DFT results

Compound; Space group; System; Method; Result; lab value
BaIr2As2; I4/mmm; -; GGA-PBEsol; "in-plane ρ_0 × λ (⊥ c) 15.92 10⁻¹⁶ Ω m²; ρ_0 × λ (∥ c) 12.94 10⁻¹⁶ Ω m²; Hill-averaged Poisson ratio 0.295; polycrystalline longitudinal sound velocity 3.826 km s⁻¹; transverse elastic wave velocity in the polycrystal 2.062 km s⁻¹; Debye temperature from elastic constants 249.1 K"; Debye temperature 202 K (polycrystal, calorimetric, T³ term of the heat capacity)
Pt3Cd; P4/mmm; on the lattice of Pt3Au; r²SCAN; "in-plane ρ_0 × λ (⊥ c) 5.834 10⁻¹⁶ Ω m²; ρ_0 × λ (∥ c) 17.50 10⁻¹⁶ Ω m²"; -
IrRh3; P-6m2; -; GGA-PBEsol; "in-plane ρ_0 × λ (⊥ c) 4.514 10⁻¹⁶ Ω m²; ρ_0 × λ (∥ c) 2.919 10⁻¹⁶ Ω m²"; -
Sc2TiAlC; P4/mmm; -; GGA-PBEsol; "in-plane ρ_0 × λ (⊥ c) 20.38 10⁻¹⁶ Ω m²; ρ_0 × λ (∥ c) 18.05 10⁻¹⁶ Ω m²; Hill-averaged Poisson ratio 0.183; polycrystalline longitudinal sound velocity 8.422 km s⁻¹; transverse elastic wave velocity in the polycrystal 5.245 km s⁻¹; Debye temperature from elastic constants 676.1 K"; -
Au2GaSb; R-3m; -; r²SCAN; "in-plane ρ_0 × λ (⊥ c) 8.776 10⁻¹⁶ Ω m²; ρ_0 × λ (∥ c) 6.483 10⁻¹⁶ Ω m²"; -
TiRh2Al; P4/mmm; -; r²SCAN; in-plane ρ_0 × λ (⊥ c) 9.147 10⁻¹⁶ Ω m²; -
TiVAl2; I4/mmm; -; r²SCAN; "in-plane ρ_0 × λ (⊥ c) 11.81 10⁻¹⁶ Ω m²; ρ_0 × λ (∥ c) 12.22 10⁻¹⁶ Ω m²"; -
HfZrN2; R-3m; -; r²SCAN; "in-plane ρ_0 × λ (⊥ c) 7.286 10⁻¹⁶ Ω m²; ρ_0 × λ (∥ c) 9.088 10⁻¹⁶ Ω m²; ΔE (vs. P63/mmc phase) 48.75 meV atom⁻¹"; -
PtZn; P4/nmm; -; r²SCAN; "in-plane ρ_0 × λ (⊥ c) 8.188 10⁻¹⁶ Ω m²; ρ_0 × λ (∥ c) 17.29 10⁻¹⁶ Ω m²"; -
TaNb2C2; R-3m; -; GGA-PBEsol; "in-plane ρ_0 × λ (⊥ c) 14.86 10⁻¹⁶ Ω m²; ρ_0 × λ (∥ c) 9.911 10⁻¹⁶ Ω m²; Hill-averaged Poisson ratio 0.272; polycrystalline longitudinal sound velocity 6.675 km s⁻¹; transverse elastic wave velocity in the polycrystal 3.738 km s⁻¹; Debye temperature from elastic constants 531.8 K"; -
LaZnSi; P4/nmm; -; GGA-PBEsol; "in-plane ρ_0 × λ (⊥ c) 11.10 10⁻¹⁶ Ω m²; ρ_0 × λ (∥ c) 25.40 10⁻¹⁶ Ω m²; Hill-averaged Poisson ratio 0.322; polycrystalline longitudinal sound velocity 3.849 km s⁻¹; transverse elastic wave velocity in the polycrystal 1.973 km s⁻¹; Debye temperature from elastic constants 234.8 K"; -
HfZn; P4/mmm; on the lattice of TiZn; r2SCAN+SOC; "in-plane ρ_0 × λ (⊥ c) 7.145 10⁻¹⁶ Ω m²; ρ_0 × λ (∥ c) 13.70 10⁻¹⁶ Ω m²"; -